Within rev-vdW-DF2, InC4O2F2 (P-1) is found to have a calculated energy band gap of 1.5 eV.

BeHg5Te6 (beryllium mercury telluride) (P3m1, no. 156) was studied in HSE06, where its calculated energy band gap equals 0.2 eV.

NiVO4 (nickel vanadium oxide) (Imma, no. 74) (+2.4% biaxial strain in the (001) plane, other dimensions held) was studied in PBEsol, where its calculated energy band gap equals 0.0 eV.

Within HSE06, CdGe2 (R-3m) is found to have a calculated energy band gap of 0.0 eV.

Mn2Rh3Ge (manganese rhodium germanide) (P-3m1, no. 164) was studied in PBEsol, where its calculated energy band gap equals 0.0 eV.

Within HSE06+D3(BJ), ZrSeHBr (R3m, no. 160) is found to have a calculated energy band gap of 2.5 eV.

Within HSE06, IrIn2BiO8 (iridium indium bismuth oxide) (Cmmm, no. 65) (+1.6% biaxial strain in the (001) plane) is found to have a calculated energy band gap of 1.4 eV.

Within N12, SrPbMgH6 (strontium lead magnesium hydride) (P3m1, no. 156) (on the lattice of BaSrMgH6) is found to have a calculated energy band gap of 1.6 eV.

MgHfTiO5 (Cmc21) (+0.8% biaxial strain in the (001) plane) was studied in SCAN+rVV10, where its calculated energy band gap equals 3.6 eV.

AuSn4InSb4 (gold tin indium antimonide) (P2, no. 3) (at 6 GPa) was studied in WC, where its calculated energy band gap equals 0.0 eV.

Within LDA, Cu6Pd2Sn3Sb (Pmm2) is found to have a calculated energy band gap of 0.0 eV.

AgKMnTe2 (silver potassium manganese telluride) (I-4m2, no. 119) was studied in GAM, where its calculated energy band gap equals 1.5 eV.

Within HSE12s, hexagonal U3O8 (remark: doubtful) is found to have a calculated energy band gap of 0.0 eV. In experiments on U3O8 (Amm2), the band gap is 1.89 eV (film, UV-vis spectroscopy).

CrNb4 intermetallic (I4/m, no. 87) was studied in LDA, where its calculated energy band gap equals 0.0 eV.

antifluorite Mg2C was studied in r2SCAN, where its calculated energy band gap equals 1.1 eV.

Within GFN1-xTB (tight binding), NbMo2S3Se3 (P3m1, no. 156) (-0.5% uniaxial strain along [1-100]) (remark: doubtful: it relaxed to a cell whose proportions differ from the given one's by over 8%) is found to have a calculated energy band gap of 0.0 eV.